In4As3Sb [R3m, No. 160], -1.5% biaxial strain in the (0001) plane / PBEsol0 / calculated smallest valence-to-conduction band gap at the same k-point 0.228 eV
TaGe [Cmcm] / HSE06 (remark: doubtful: it includes the strain energy of another functional's geometry) / formation energy from the elements -0.1 eV atom⁻¹
ScPdAs [F-43m] / PBEsol / C44 60.36 GPa / ν (Hill average) 0.338 / vL (polycrystal) 5.128 km/s / transverse acoustic velocity vT in polycrystalline form 2.537 km/s / θD from elastic constants 320.7 K
Cs2ZnGeCl6 [Fm-3m] / PBEsol+D3(BJ) / volume per atom 25 Å³ per atom
Hg2GeTe4 [I-42m, No. 121] / rev-vdW-DF2 / formation energy from the elements 0.0 eV atom⁻¹
W2CrFe [Fm-3m], on the lattice of Ta2CrFe / PBEsol / magnetization M 0.4 Bohr magnetons per atom
InS [Pnnm, No. 58], -0.5% biaxial strain in the (100) plane / r2SCAN / volume per atom 25 Å³ per atom; vs expt.: unstrained InS (Pnnm): volume = 23.29 Å³/atom (diffraction)
AgRhHf4 [P4/mmm, No. 123] / PBEsol / calculated band-gap energy 0.0 eV